First-principles data

crystal	space group	case	theory	remark	result	experiment
AgPdSrK	Amm2	-	GGA-PBEsol	-	Poisson's ratio (Hill average) 0.283; longitudinal speed of sound in a polycrystal 2.905 km/s; transverse speed of sound in a polycrystal 1.599 km/s; elastic Debye temperature 172.5 K	-
iridium oxide	P42/mnm	ε_[001] = +3%, uniaxial	optB88-vdW	-	volume 11 Å³ per atom	unstrained IrO2 (P42/mnm): volume 10.68 Å³/atom (diffraction)
NbWVC3	Imm2	-	OFR2	doubtful: it includes the strain energy of another functional's geometry	energy of formation -0.4 eV per atom	-
CdNa2F6	Fm-3m	-	rSCAN	doubtful: a missing or small moment may come from starting with too little spin, or none	calculated band gap 0.0 eV	-
Ga2GeTe	I-42d	at 4 gigapascals	PET-OMat-S (machine-learned potential)	without LO-TO splitting	top optical phonon 299 cm⁻¹	-
SnInLa2	P4/mmm	fixed La2InGa cell	PET-MAD-S 1.6 (machine-learned potential)	doubtful: it relaxed to a cell whose proportions differ from the given one's by over 8%; without LO-TO splitting	top optical phonon 126 cm⁻¹	-
ZrSc2Mg	P4/mmm	-	vdW-DF3-opt2	-	lowest optical phonon at the zone centre (negative if imaginary) 138.5 cm⁻¹	-
HfSiSe4	I41/amd	-	r2SCAN+D3(BJ)	-	static permittivity 16	-
SrRbAs	P4/nmm	-	PET-OMat-S (machine-learned potential)	-	shear modulus (Hill average) 7.43 GPa; Young's modulus (Hill average) 19.46 GPa; elastic constant C11 33.41 GPa; elastic constant C12 4.31 GPa; elastic constant C13 11.61 GPa; elastic constant C33 31.60 GPa	-
silica	I-42d	ε_[110] = +3%, uniaxial	GGA-PBEsol	without LO-TO splitting	top optical phonon 1114 cm⁻¹	unstrained SiO2 (P42/mnm): highest zone-centre phonon 966.2 cm⁻¹ (Raman)
BaSnZnSb2	Cmc21	at 2 GPa	r²SCAN	without LO-TO splitting	top optical phonon 158 cm⁻¹	-
KCoO2	P4/nmm	-2% biaxial strain in the (001) plane	LDA+U	not the ground state	largest spin moment on one atom 3.002 μB	-
Cd2PbSnSeTe3	Pm	-	GGA-PBEsol	-	calculated smallest direct gap 0.642 eV	-
VTa2C2Si	I4mm	-	GGA-PBEsol	-	lowest optical phonon at the zone centre (negative if imaginary) 80.80 cm⁻¹	-
SrSbAs	P3m1	-	r2SCAN+D3(BJ)	-	energy of formation -0.7 eV per atom	-
FeMn2CrHf2	C2/m	-	vdW-DF-cx	doubtful	density of states within about 0.2 eV of the Fermi level 0.831 states/eV per atom; spin polarisation near the Fermi level 17.34 %; largest spin moment on one atom 1.634 μB	-